Simulation summary

Within DFT-LDA, NiAs-type TiS is found to have a V/N of 13.9 Å³/atom. When it is measured, the volume is 15.18 Å³/atom (diffraction). SmNbO4 (C2/c) was studied in r²SCAN, where its E_form equals -3.44 eV atom⁻¹.